As4 B1 F4 O6 Rb1 [F-43m] by r²SCAN -> crystallographic density D_x 3.35 g/cm3, formation energy with respect to competing phases 80 meV per atom, atomisation energy per atom 4.37 eV atom⁻¹
Mg2GeSe4 [Pnma] by r²SCAN -> E_form -0.99 eV atom⁻¹
Ge1 O16 Sr15 [R3m] by r²SCAN -> E_form -2.85 eV atom⁻¹
Be5 Co1 Ni4 [R-3m] by r²SCAN -> crystallographic density D_x 6.54 g/cm3, formation energy with respect to competing phases 6 meV per atom, atomisation energy per atom 4.65 eV atom⁻¹, density of states at the Fermi level 0.19 per eV per atom
B2 Co1 Mn1 [Amm2], (113) face by r²SCAN -> surface energy 2.35 J/m²
BaCu2O4 [P4/mnc] by r²SCAN -> crystallographic density D_x 4.94 g/cm3, formation energy with respect to competing phases 57 meV per atom, atomisation energy per atom 4.42 eV atom⁻¹
Al2 Co1 O4 [Fd-3m] by r²SCAN+U -> incompressibility 211 GPa
Ba8 Bi1 K8 Nb7 S32 [Pm] by HSEsol -> total magnetic moment per atom 0.00 Bohr magnetons per atom
SiS4 [P-4c2] by r²SCAN -> mean atomic volume 39.0 Å³ per atom
Mo1 O3 V1 [R-3] by r²SCAN+U -> shear modulus μ 80 GPa, Young's modulus 214 GPa
Bi1 La1 Li2 Te1 [R-3m] by r²SCAN+D4 -> mean atomic volume 30.0 Å³ per atom
Pd7Se [Fm-3m] by HSE06 -> total magnetic moment per atom 0.31 Bohr magnetons per atom
Ga1 Ge1 Rb1 [P4/nmm] by r²SCAN+rVV10 -> mean atomic volume 26.9 Å³ per atom
K1 Mo2 O12 P3 [Pbcn] by r²SCAN+U -> crystallographic density D_x 3.58 g/cm3, formation energy with respect to competing phases 59 meV per atom
Si1 Te4 Y5 [I4/m] by r²SCAN+rVV10 -> mean atomic volume 28.3 Å³ per atom
CsPt2In3 [P4/nmm] by r²SCAN+rVV10 -> incompressibility 41 GPa
Ba2 Cl2 H4 Sr1 [I4/mmm] by DD-RSH-CAM with spin-orbit coupling -> computed electronic band gap 4.91 eV
S2 Ta3 [I4/mmm] by r²SCAN+rVV10 -> computed electronic band gap 0.00 eV
Sb2As2OSe2S3 [P21] by r²SCAN+D4 -> E_form -0.39 eV atom⁻¹
Gd1 N4 Na1 Si2 [Pca2_1] by an estimate of Ce³⁺'s light (r²SCAN+U ΔSCF and a learned potential's force constants, scaled to measurement) -> estimated photon energy of 5d → 4f emission from trivalent cerium 2.09 eV
Cs2 Cu2 Ge1 O6 Ti1 [P2_1/m] by r²SCAN -> incompressibility 33 GPa
Al2 Ge1 Se1 [Pna2_1], (120) face by r²SCAN -> surface energy 0.67 J/m²
Bi1 Te2 [P-3m1], (11-20) face by r²SCAN+rVV10 -> E_vac − E_F 4.56 eV
In1 Nb5 Te3 [Cm], (001) face by r²SCAN+rVV10 -> surface energy 0.71 J/m²
Bi1 Pt1 Tl1 [F-43m], (331) face by r²SCAN+rVV10 -> surface energy 0.67 J/m²
Hf3 N5 Sc1 [Cm] by r²SCAN -> total magnetic moment per atom 0.00 Bohr magnetons per atom
LiInHfZrS6 [C2/c] by r²SCAN+rVV10 -> incompressibility 55 GPa
Al7 Au24 K1 La16 [Cm] by r²SCAN -> mean atomic volume 24.5 Å³ per atom
Cr5 Mn2 O12 Sb1 [P-3m1] by r²SCAN -> mean atomic volume 10.8 Å³ per atom
Al5 Ba2 Mg1 Si2 [P-4m2] by r²SCAN -> mean atomic volume 23.0 Å³ per atom
Pb1 S4 Ta2 [Pmc2_1], (100) face by r²SCAN -> E_vac − E_F 3.77 eV
Hf1 Mg2 O4 [R-3m] by G0W0@r²SCAN -> computed G0W0 band gap 6.48 eV